Calculated properties

With r²SCAN, we obtain for Sr₁₀MnRu₄O₂₀ (space group I4/m) a bulk modulus of 138 GPa.
Calculations on Cu₂C₃S₃ (space group P1̄) with r2SCAN+rVV10 yield a bulk modulus of 68 GPa.
With r2SCAN+rVV10, we obtain for Na₃BN₂ (space group P2₁/c) a bulk modulus of 53 GPa.
Calculations on Gd₂Ni₃Si (space group R3̄m) with r2SCAN+rVV10 yield a bulk modulus of 129 GPa.
In the lab, CaMn2Sb2 (P-3m1) shows a bulk modulus of 42 GPa (single crystal, single-crystal XRD in a diamond anvil cell below 5.4 GPa). Calculations on CaMn₂Sb₂ (space group P3̄m1) with r2SCAN+rVV10 yield a bulk modulus of 48 GPa.
With r²SCAN, we obtain for Tb₃GaO₆ (space group Cmc2₁) a bulk modulus of 154 GPa.
With GGA-PBEsol, we obtain for ThFe2SiC (space group Cmcm) a bulk modulus of 196 GPa.
Calculations on BaCuSiTe₃ (space group Pc) with r²SCAN yield a bulk modulus of 23 GPa.
Measurements on HfO2 (PbCl2 type, Pnma) find a bulk modulus of 340 GPa. Calculations on rutile HfO2 (space group P42/mnm) with r2SCAN+rVV10 yield a bulk modulus of 232 GPa.
With r2SCAN+rVV10, we obtain for InZr₂S₄ (space group Cm) a bulk modulus of 37 GPa.
Calculations on La₄Zn₃O₉ (space group P2₁/c) with r²SCAN yield a bulk modulus of 108 GPa.
Calculations on VP4 (space group C2/c) with r²SCAN yield a bulk modulus of 83 GPa.
With r²SCAN, we obtain for AgAlGeSe4 (space group I-4) a bulk modulus of 36 GPa.
With r²SCAN, we obtain for Sr6La2Bi3Sb3 (space group C2) a bulk modulus of 37 GPa.
With r²SCAN, we obtain for Ac2ZnIn (space group Fm-3m) a bulk modulus of 42 GPa.
With GGA-PBEsol, we obtain for Hf2AlC MAX phase (space group P63/mmc) a bulk modulus of 144 GPa.
Calculations on Sr2CaF6 (space group Immm) with r²SCAN yield a bulk modulus of 79 GPa.
With GGA-PBEsol, we obtain for LiCoSn4 (space group I4/mcm) a bulk modulus of 70 GPa.
Experiment gives Cu2ZnSnS4 (I-4) a bulk modulus of 74 GPa (ordered kesterite, 300 K, high-pressure powder XRD). With r2SCAN+rVV10, we obtain for Cu₂ZnSnS₄ (copper zinc tin sulfide) (space group I4̄) a bulk modulus of 81 GPa.
With r²SCAN, we obtain for Zr₂B (space group P6̄m2) a bulk modulus of 128 GPa.
With r²SCAN, we obtain for MnIn8V7O32 (space group Fmm2) a bulk modulus of 87 GPa.
Calculations on Mo₁₅N₁₆ (space group Cm) with r²SCAN yield a bulk modulus of 321 GPa.
Calculations on TaNb₂Au (space group Ama2) with r²SCAN yield a bulk modulus of 200 GPa.
With r2SCAN+rVV10, we obtain for GdAuTe₂ (space group P3m1) a bulk modulus of 59 GPa.